First-principles data

PBEsol predicts that Li4ReWS6 [R-3] (1 + 1 superlattice) has a formation energy of -0.83 eV atom⁻¹. HSE06 predicts that Cs2AuCuTeSe [Cm] (1 + 1 superlattice) has a volume of 42.4 A^3/atom. Measurements on Zr2Si (tetragonal, I4/mcm) find a density of 5.99 g/cm³ (theoretical density). r2SCAN gives Zr2Si [P4/nmm] a crystallographic density Dx of 5.938 g/cc, a mean nearest-neighbour distance of 2.782 angstrom, a cell length a of 3.922 angstrom, a c of 7.656 angstrom and a mean bond length at the Zr site for 5-fold coordination of 2.817 angstrom. PBEsol gives Zr2B [R-3m] a theoretical E_gap of 0.00 eV. optPBE-vdW predicts that WPtRhCo [Ama2] (1 + 1 superlattice) has a D(E) averaged from about 0.4 eV below to about 0.4 eV above EF of 0.857 states/eV per atom, a spin polarization P close to the Fermi level of -10.82 % and a maximum local spin moment of 0.817 μB. r2SCAN predicts that Ba2AgIrS4 [C2/m] (1 + 1 superlattice) has a D(E) averaged from about 0.4 eV below to about 0.4 eV above EF of 0.767 states/eV per atom. PET-OMat-S (machine-learned potential) predicts that Mn2CoIrPt4 [P4/mmm] (1 + 1 superlattice) has a second-order elastic constant C44 of 140.7 GPa, a ν_VRH of 0.135, an aggregate compressional wave velocity VP of 3.972 km s⁻¹, a shear sound speed (polycrystalline) of 2.581 km s⁻¹ and a θD from elastic constants of 348.2 K. r²SCAN+rVV10 predicts that Cr2C (dichromium carbide) [I4/mcm] has a D(E) averaged from about 0.4 eV below to about 0.4 eV above EF of 0.797 states/eV per atom. HSE12s gives Sc2AsS [R-3m] a theoretical E_gap of 0.00 eV. PBEsol predicts that SrCaAg2AsP [P-3m1] (2 + 2 superlattice) has a theoretical E_gap of 0.00 eV. LDA predicts that a two-dimensional crystal of Sb2SSe2 (two layers, parallel, Se over S) has an electron affinity of 4.96 eV. LDA gives LiMgYAg [F-43m] (1 + 1 superlattice) a theoretical E_gap of 0.00 eV. HSE06 gives Mg4ZnHgAs4 [P3m1] (2 + 2 superlattice) a crystallographic density Dx of 5.272 g/cc, a mean nearest-neighbour distance of 2.668 angstrom, a cell length a of 4.214 angstrom, a c of 27.16 angstrom, a mean bond length at the Zn site for 7-fold coordination of 2.782 angstrom and a mean bond length at the Hg site for 7-fold coordination of 2.834 angstrom. MACE-MPA-0 (machine-learned potential) predicts that MnCr [P4/nmm] (4 + 4 superlattice) has a volume of 11.7 A^3/atom. PET-OMat-S (machine-learned potential) predicts that YRhIn2 [Cmcm] has a formation energy of -0.63 eV atom⁻¹. SevenNet-0 (machine-learned potential) predicts that Eu2HFCl2 [P2_1/m] (2 + 2 superlattice) has a shear modulus (VRH average) of 21.79 GPa, an isotropic Young's modulus in the Voigt–Reuss–Hill (VRH) scheme of 56.07 GPa, a ν_VRH of 0.287, an aggregate compressional wave velocity VP of 3.600 km s⁻¹, a shear sound speed (polycrystalline) of 1.969 km s⁻¹ and a θD from elastic constants of 243.1 K. As measured, SnWO4 (Pnna) has a volume of 13.65 Å³/atom (diffraction). PBEsol gives SnWO4 (tin tungstate) [I4_1md] a volume of 12.4 A^3/atom. PBEsol predicts that MgMnSe2 [P4/mmm] (1 + 1 superlattice) (remark: not the ground state) has a D(E) averaged from about 0.4 eV below to about 0.4 eV above EF of 0.289 states/eV per atom, a spin polarization P close to the Fermi level of -25.04 % and a maximum local spin moment of 4.289 μB. OFR2 predicts that Hf2HgN [P6_3/mmc] has a volume of 16.2 A^3/atom. PBEsol gives BaSrFeRuO6 [R-3m] (2 + 2 superlattice) a theoretical E_gap of 0.00 eV. MACE-MPA-0 (machine-learned potential) predicts that CoMoAs2 [P63/mmc] has a shear modulus (VRH average) of 88.63 GPa, an isotropic Young's modulus in the Voigt–Reuss–Hill (VRH) scheme of 228.4 GPa, a second-order elastic constant C11 of 248.0 GPa, a second-order elastic constant C12 of 116.3 GPa, a second-order elastic constant C13 of 145.0 GPa and a second-order elastic constant C33 of 347.7 GPa. r2SCAN predicts that InGaBiAs [Pmm2] (3 + 3 superlattice) has a formation energy of -0.16 eV atom⁻¹. MVS gives Nd2CdHg [P4/mmm] (1 + 1 superlattice) a magnetic moment per atom of 1.95 μ_B/atom. vdW-DF2 predicts that ZrTiPt2Si4 [C2/m] (2 + 2 superlattice) (remark: doubtful: it includes the strain energy of another functional's geometry) has a formation energy of -0.37 eV atom⁻¹.